| Formula | Symmetry | System | expt. | Functional | Remark | Result |
|---|---|---|---|---|---|---|
| InGa2Al3P3As3 | Cm | - | - | PBEsol+D3(BJ) | doubtful: it includes the strain energy of another functional's geometry | GaAlPAs–InAlPAs mixing energy (R3m endmembers as reference) -2.874 meV atom⁻¹ |
| LiAg2Ga | Fm-3m | mercury incorporated on the gallium sublattice (HgGa), sublattice concentration 1/8 | - | vdW-DF | - | electronic DOS in a window of about ±0.4 eV centered on the Fermi energy 0.264 states/eV per atom |
| (11-20)-oriented ordered In0.5Al0.5As0.5Sb0.5 surface | R3m | 4.4-Å-thick slab | - | PBE | - | ionization potential 5.2 eV |
| rhombohedral bismuth ferrite | - | neutral iron vacancy (VFe), 30-atom supercell | - | PBE | - | theoretical largest spacing between adjacent energy levels near the Fermi level 0.455 eV; theoretical energy of the lowest unoccupied state relative to the highest occupied state 0.000 eV |
| ZrCo2 | Fd-3m | neutral zirconium vacancy (VZr), 24-atom supercell | - | PBEsol | - | average outward displacement of the defect's nearest neighbors -0.057 Å; maximum host-atom displacement Δr_max 0.440 Å |
| clinopyroxene magnesium metagermanate | - | - | MgGeO3 (Pbca): optical gap 5.68 eV (polycrystal, 295 K, diffuse reflectance) | PBE+D3 | - | theoretical band gap 2.5 eV |
| AgIn2 | - | (101) slab, approximately 9 Å thick, with Au on the outermost In sites | - | PBE+D3(BJ) | - | workfunction 3.9 eV |
| Y2LuScO6 | R3 | - | - | mBJ | - | electron band mass 1.63 m_e |
| CoPtSi2 | Pmc21 | indium incorporated on the silicon sublattice (InSi) (next to 4 Co, 2 Pt and 2 Si), 6.25% In substitution | - | PBE | - | a-axis lattice constant 3.379 Å; unit-cell edge length b 6.036 Å; length of lattice vector c 5.391 Å; average distance from the dopant site to its 8 nearest neighbors 2.658 Å; relative variation of the volume per atom 2.054 % |
| hexagonal gallium(II) sulfide | - | neutral sulfur-on-gallium antisite defect (SGa), 32-atom supercell | - | LDA | - | total spin moment ms of the cell 1 μ_B; largest local magnetic moment (spin contribution) 0.434 μ_B |
| (001)-oriented MnP-type palladium monogermanide surface | - | 12.4-Å-thick slab | - | PBE | doubtful: it includes the strain energy of another functional's geometry | surface formation energy 1.2 J m⁻² |
| ordered Hf0.4Zr0.6S2 | C2/m | - | - | r2SCAN | doubtful: differences from other cells or methods may come from unequal k-meshes, smearings or other settings | electron band mass 0.67 m_e |
| CuSnO2 | P4mm | sheet, 1 layer | - | LDA | doubtful | workfunction 5.3 eV |
| HfTi2VO8 | P-1 | - | - | AM05 | doubtful | electronic DOS in a window of about ±0.4 eV centered on the Fermi energy 0.285 states/eV per atom; spin polarization near the Fermi level 90.95 % |
| (100)-oriented calcium diazenide surface | I4/mmm | 7.1-Å-thick slab | - | r2SCAN+D4 | - | workfunction 2.5 eV |
| BiSb5Te6 | P3m1 | - | - | PBE+D3(BJ) | - | a-axis lattice constant 4.311 Å; length of lattice vector c 23.46 Å |
| (010)-oriented ordered Ga0.4Al0.6Sb surface | Cm | 4.4-Å-thick slab | - | PBE+D3(BJ) | doubtful: it includes the strain energy of another functional's geometry | surface formation energy 0.6 J m⁻² |
| Sr2ZrMnO6 | P4/mmm | - | - | PBEsol | - | largest local magnetic moment (spin contribution) 2.599 μ_B |
| ordered InP0.4As0.2Sb0.4 | Cm | neutral phosphorus vacancy (VP) (site 2 of 2), 30-atom supercell | - | r2SCAN | - | average outward displacement of the defect's nearest neighbors -0.215 Å; maximum host-atom displacement Δr_max 0.502 Å |
| ordered Mg0.25Cd0.5Zn0.25Te | Cm | - | - | PET-OMat-S (machine-learned potential) | - | ΔEf -0.6 eV per atom |
| ordered In0.8Ga0.2P0.4As0.6 | Cm | neutral indium vacancy (VIn) (site 4 of 4), 30-atom supercell | - | PBE | doubtful: the moment doesn't fit the electron count, so bands are partly filled on this k-mesh | total spin moment ms of the cell 0.556 μ_B; largest local magnetic moment (spin contribution) 0.103 μ_B |
| (11-20)-oriented GaVC2 surface | P63mc | 8.2-Å-thick slab | - | LDA | - | ionization potential 4.7 eV |
| In3Al2P5 | Imm2 | - | - | PBE | - | a-axis lattice constant 4.076 Å; unit-cell edge length b 20.44 Å; length of lattice vector c 5.761 Å |
| MgCd2TeS2 | Cc | - | - | r2SCAN | - | ΔEf -0.9 eV per atom |